DFT results

According to r²SCAN+rVV10, the lead manganese niobium oxide Pb2MnNbO6 in I212121 has a net magnetic moment of 0.00 μB/atom. At the DFT (PBE) level, the Gd-Ni-Au compound GdNiAu in Imm2 shows a volume of 19.9 Å³/atom. According to r²SCAN+rVV10, the lithium hafnium iodide Li2HfI6 in P-31m has a volume of 33.0 Å³/atom. According to r²SCAN+rVV10, the Cs-Sr-Bi compound CsSrBi in P4/nmm has a density of 4.84 g/cm³ and a cohesive energy of 2.66 eV/atom. At the r²SCAN+rVV10 level, Rb2PdCl4 in P4/mmm shows a shear modulus of 9 GPa and a Young's modulus of 23 GPa. At the DFT (r2SCAN) level, the Lu-Y-Mg compound Lu2YMg3 in P4/mmm shows a density of 5.37 g/cm³, an energy above competing phases of 2 meV/atom, a cohesive energy of 3.05 eV/atom and a states at Fermi level of 0.97 per eV per atom. Experiment gives Mg2FeH6 (Fm-3m) a density of 2.72 g/cm³. According to DFT (r2SCAN), magnesium iron hexahydride (Mg2FeH6) in Fm-3m has a density of 2.85 g/cm³, an energy above competing phases of -132 meV/atom and a cohesive energy of 2.78 eV/atom. According to DFT (r2SCAN), LuMnFe2 in R3m has a volume of 15.5 Å³/atom. In experiments on Na2In2GeS6 (Cc), the volume is 25.07 Å³/atom (293 K, diffraction). According to DFT (PBE), Na2In2GeS6 in I-42d (compare: mixture) has a volume in PBE of 27.66 Å³ per atom and a formation energy in PBE of -0.737 eV per atom. At the r²SCAN+rVV10 level, Cu3TeS3Cl in R3m shows a density of 4.75 g/cm³, an energy above competing phases of 26 meV/atom and a cohesive energy of 3.50 eV/atom. According to DFT (r2SCAN), CuAlF5 in Pmma has a volume of 11.1 Å³/atom. When KCaCl3 (chlorocalcite, Pnma) is measured, the density is 2.155 g/cm³ (calculated from unit cell, X-ray). At the r²SCAN+rVV10 level, potassium calcium chloride (KCaCl3) in R-3 shows a density of 2.04 g/cm³, an energy above competing phases of 32 meV/atom and a cohesive energy of 4.02 eV/atom. According to DFT (r2SCAN), RbCrH2O in C2 has a density of 3.67 g/cm³, an energy above competing phases of 92 meV/atom and a cohesive energy of 3.26 eV/atom. At the r²SCAN+rVV10 level, WFeSn in F-43m shows a density of 12.03 g/cm³, an energy above competing phases of 307 meV/atom and a cohesive energy of 5.29 eV/atom. According to r²SCAN+rVV10, potassium aurate (KAuO2) in Pmmm has a formation energy of -0.94 eV/atom. As measured, NaSrAs (P-62m) has a volume of 27.04 Å³/atom (diffraction). According to DFT (r2SCAN), NaSrAs in P63/mmc has a volume of 26.8 Å³/atom. According to derived from the filling of voids (a learned potential's choice of filling), CuInF6 in P312 has a capacity on filling it with Li of 90 mAh/g. According to r²SCAN+D3, Ca(OH)2·H2O in Cmc21 has a volume of 9.1 Å³/atom. According to DFT (r2SCAN), the lithium cerium phosphide Li2CeP2 in P-3m1 has a bulk modulus of 58 GPa. At the r²SCAN+D4 level, sulphur dichloride (SCl2) in P21 shows a density of 1.99 g/cm³ and an energy above competing phases of 77 meV/atom. At the DFT (r2SCAN) level, Sr2InTaO6 in Fm-3m shows a shear modulus of 86.6 GPa and a Young's modulus of 221 GPa. According to r²SCAN+U, the beryllium cobalt chloride BeCoCl4 in I-4 (remark: the magnetic order is undecided) has a net magnetic moment of 0.50 μB/atom. At the r²SCAN+rVV10 level, the cesium silver iodide Cs4AgI3 in Pm-3m shows a formation energy of -1.26 eV/atom. According to DFT (r2SCAN), V(PO4)(OH) in C2/c has a spin polarisation of a current along its best direction of 0.0 %, a largest altermagnetic splitting of 0.00 eV, a mean altermagnetic splitting of 0.000 eV and a lead of the best altermagnetic order over the best other of -3.1 meV per magnetic atom.